## AuInSb2 (space group P-4m2)
MACE-MPA-0 (machine-learned potential) results
volume: 33 Å³ per atom

## SnHfO4 (space group Cmmm), +3% biaxial (001) strain at constant perpendicular cell length
PBE results
remark: without LO-TO splitting
highest zone-center phonon: 671 cm⁻¹

## AuBr (space group P42/ncm), +1% uniaxial strain along [100]
PBE+D3(BJ) results
energy relative to the unstrained cell: 0.098 meV/atom
uniaxial stress, positive in tension: 0.128 GPa

## Ta2Se5 (space group I4/mmm)
PBE results
formation energy: -0.3 eV per atom

## Ge5C7 (space group Pmm2)
rVV10 results
remark: doubtful: it includes the strain energy of another functional's geometry
formation energy: 0.9 eV per atom

## Sn2GeSi (space group P-4m2)
GFN1-xTB (tight binding) results
elastic constant C44: 19.23 GPa
Poisson's ratio (Hill average): 0.388
Vickers hardness (empirical estimate): 2.392 GPa
longitudinal speed of sound in a polycrystal: 4.157 km/s
transverse speed of sound in a polycrystal: 1.775 km/s
elastic Debye temperature: 196.9 K

## LiF (space group Fm-3m)
PET-MAD-S 1.6 (machine-learned potential) results
volume: 8 Å³ per atom
observed: volume = 8.17 Å³/atom (diffraction)

## Pb4HgPd (space group I422)
PBE results
volume: 27 Å³ per atom

## Pt5InPb (space group P4/mmm)
PBEsol results
formation energy: -0.2 eV per atom

## HfCl4 (space group P2/c), -0.5% uniaxial strain along [001]
PBE+D3(BJ) results
energy relative to the unstrained cell: 0.183 meV/atom
uniaxial stress, positive in tension: -0.175 GPa

## Pt6GeSi2 (space group P-6)
PBE results
theoretical band gap: 0.0 eV

## InBr (space group Cmcm), at the lattice parameters of InI
MACE-MPA-0 (machine-learned potential) results
remark: without LO-TO splitting
highest zone-center phonon: 90 cm⁻¹

## CaSrF4 (space group P4/mmm)
PET-MAD-S 1.6 (machine-learned potential) results
energy relative to the R-3m order: -0.039 meV/atom

## gamma-CuI (space group F-43m)
HSE06 results
theoretical band gap: 2.7 eV
observed: band gap = 3.06 eV (sphalerite, 298 K)

## Cu2MgO4 (space group I4_1/a), P = 6 GPa
WC results
theoretical smallest direct gap: 0.654 eV

## Bi2In2Pd3Co3 (space group Pmm2)
PET-OMat-S (machine-learned potential) results
formation energy: 0.1 eV per atom

## 2H delafossite GaCuO2, biaxial ε∥ = -0.8%, (0001) plane
PBE results
remark: without LO-TO splitting
highest zone-center phonon: 720 cm⁻¹
observed: unstrained GaCuO2 (rhombohedral delafossite, R-3m): highest zone-centre phonon = 729 cm⁻¹ (Raman spectroscopy)

## orthorhombic MgSiN2, +1% biaxial (010) strain at constant perpendicular cell length
PET-OMAD-S (machine-learned potential) results
energy relative to the unstrained cell: 2.441 meV/atom
mean in-plane stress, positive in tension: 3.617 GPa

## V2S3Se, sheet, on the lattice of Sn2S3Se
PBEsol results
magnetic moment: 0.3 μB per atom

## HfCrCN (space group P4/mmm)
PBE results
density of states within about 0.2 eV of the Fermi level: 0.443 states/eV per atom
mean Fermi velocity: 4.023 10⁵ m/s
spin polarisation near the Fermi level: 46.55 %
largest spin moment on one atom: 2.175 μB

## KInClBr (space group P4mm)
PBEsol results
lattice constant a: 3.808 Å
lattice constant c: 7.693 Å
density: 4.008 g/cm³
mean distance to the nearest neighbour: 3.247 Å
shortest distance from In to its first shell of neighbours: 3.310 Å
longest distance from In to its first shell of neighbours: 4.012 Å

## Hf2ZrPb3O9 (space group Pm)
PBE results
volume: 15 Å³ per atom

## GaIn2AsSb2 (space group Pmn2_1), +2.4% strain applied along the [100] axis
PET-OMat-S (machine-learned potential) results
energy relative to the unstrained cell: 3.349 meV/atom
uniaxial stress, positive in tension: 1.394 GPa

## InCo6ScN2 (space group P4/mmm)
RPBE results
density of states within about 0.2 eV of the Fermi level: 0.552 states/eV per atom
spin polarisation near the Fermi level: -26.54 %
largest spin moment on one atom: 0.955 μB